First-principles data

Experimentally, the (110) surface of AlSb (F-43m) has an ionisation energy of 5.22 eV ((110) face). Within GGA-PBEsol, the B3 aluminum antimonide (110) surface (13.1 Å film) is found to have an ionization energy of 4.86 eV.

Experiment gives ZnCl2 (Pna21) a formation enthalpy of -415.1 kJ/mol (at 298 K). orthorhombic zinc chloride (ZnCl$_{2}$) (space group Pna2$_{1}$) was studied in LAK (remark: doubtful: it includes the strain energy of another functional's geometry), where its formation energy equals -1.52 eV per atom.

the rhombohedral FeNiSi$_{4}$ (11$\bar{2}$0) surface (space group R$\bar{3}$m) (7.6 Å film) was studied in GGA-PBE (remark: doubtful), where its work function Φ equals 4.81 eV.

Zn$_{Al}$ in rhombohedral Hf$_{2}$CuAl$_{3}$ (space group R$\bar{3}$m) (1 in 12) was studied in GGA-PBE, where its substitutional energy equals 0.52 eV.

A freestanding sheet of MoSTe was studied in MACE-MPA-0 (machine-learned potential), where its formation energy equals -0.55 eV per atom.

monoclinic MgHgZn$_{4}$O$_{6}$ (space group Cm) was studied in GGA-PBEsol, where its formation energy equals -1.45 eV per atom.

Within RPBE, In$_{Sn}$ (site 2 of 2) in rhombohedral MgCdSn$_{2}$O$_{6}$ (space group R3) (12.5% In) (remark: doubtful) is found to have a total spin moment per cell of 1 μB and a maximum site-projected spin moment of 0.085 μB.

cubic Zn$_{2}$HfO$_{4}$ (space group Fd$\bar{3}$m) was studied in MACE-MPA-0 (machine-learned potential), where its polycrystalline Poisson's ratio ν (Hill average) equals 0.354, its polycrystalline longitudinal sound velocity equals 5.238 km s⁻¹, its transverse sound velocity v$_{t}$ of the polycrystalline aggregate equals 2.491 km s⁻¹ and its θ$_{D}$ from the mean sound velocity equals 363.8 K.

tetragonal Sr$_{2}$TiRuO$_{6}$ (space group I4/m) was studied in GGA-PBEsol, where its lattice parameter a equals 5.504 Å and its unit-cell parameter c equals 7.821 Å.

Experiment gives NbN (phase not stated) a work function of 3.92 eV. Within GGA-PBEsol, the WC-type niobium nitride (11$\bar{2}$0) surface (space group P$\bar{6}$m2) (7.3 Å film) is found to have a work function Φ of 4.13 eV.

Within PBE+D3(BJ), a freestanding sheet of rhombohedral BiSbSeTe$_{2}$ (space group R3m) (3 layers) is found to have a mean NN distance of 3.014 Å, a height difference Δz between the highest and lowest atoms of 26.89 Å and an avg. interlayer spacing of 9.877 Å.

Within GGA-PBEsol, the tetragonal SrCuNiAs$_{2}$ (100) surface (space group I$\bar{4}$m2) (6.2 Å film) is found to have a mean NN distance of 2.492 Å, a slab thickness between the outermost nuclei of 4.508 Å and a smallest interatomic separation of 2.296 Å.

hexagonal Hf$_{3}$Co$_{3}$Ge$_{2}$Si (space group P$\bar{6}$) was studied in GGA-PBE, where its mean density of states in a window of roughly ±0.4 eV centred on E$_{F}$ equals 0.601 states/eV per atom and its spin polarisation in the vicinity of the Fermi level equals 4.37 %.

the tetragonal Mg$_{2}$SnSiN$_{4}$ (100) surface (space group I$\bar{4}$) (9.5 Å film) was studied in GGA-PBE, where its mean NN distance equals 1.873 Å, its slab thickness between the outermost nuclei equals 8.739 Å and its smallest interatomic separation equals 1.722 Å.

The (001) surface of MnP-type PtGe (space group Pnma) (6.0 Å film) was studied in LDA, where its surface formation energy equals 1.39 J/m^2.

Within HSE06+D3(BJ)-ATM, the rhombohedral ordered Mg$_{0.5}$Zn$_{0.5}$Se (11$\bar{2}$0) surface (space group R3m) (12.2 Å film) is found to have a calculated bandgap energy of 3.18 eV.

The (11-20) surface of In2GaP3 (space group P3m1) (6.1 Å film) was studied in r²SCAN, where its ionization energy equals 5.51 eV.

A freestanding sheet of rhombohedral BiSbSe$_{3}$ (space group R3m) (2 layers) was studied in PBE+D3(BJ) (remark: doubtful), where its conduction band minimum below the vacuum level equals 4.96 eV.

Within LDA, the (100) surface of TiVO4 (space group Cmmm) (6.4 Å film) is found to have a surface formation energy of 0.58 J/m^2.

As measured, Ir (phase not stated) has a work function of 5.4 eV (zero-temperature intercept of linear fit in T). the hexagonal close-packed iridium (0001) surface (11.1 Å film) was studied in GGA-PBE, where its work function Φ equals 5.56 eV.

Within GGA-PBEsol, La3AgSiS7 (space group P63) is found to have a formation energy of -1.66 eV per atom.

Within r²SCAN, monoclinic Ta$_{2}$WPtSi$_{4}$ (space group Pm) is found to have a mean density of states in a window of roughly ±0.4 eV centred on E$_{F}$ of 0.508 states/eV per atom.

C$_{B}$ in tetragonal diiron boride (Fe$_{2}$B) (space group I4/mcm) (6.25% C) was studied in GGA-PBEsol, where its lattice parameter a equals 4.972 Å, its unit-cell parameter c equals 4.168 Å, its ⟨d$_{NN}$⟩ (dopant site, 10-fold coordination) equals 2.115 Å and its ΔV$_{atom}$/V$_{atom}$ equals -0.207 %.

Measurements on bulk MgLiP (cubic MgAgAs type (C1b, half-Heusler), F-43m) find a band gap of 2.3 eV (powder, 300 K, UV-Vis diffuse reflectance). the hexagonal MgLiP (10$\bar{1}$0) surface (space group P$\bar{6}$2m) (22.7 Å film) was studied in HSE06@PBE, where its calculated bandgap energy equals 1.06 eV.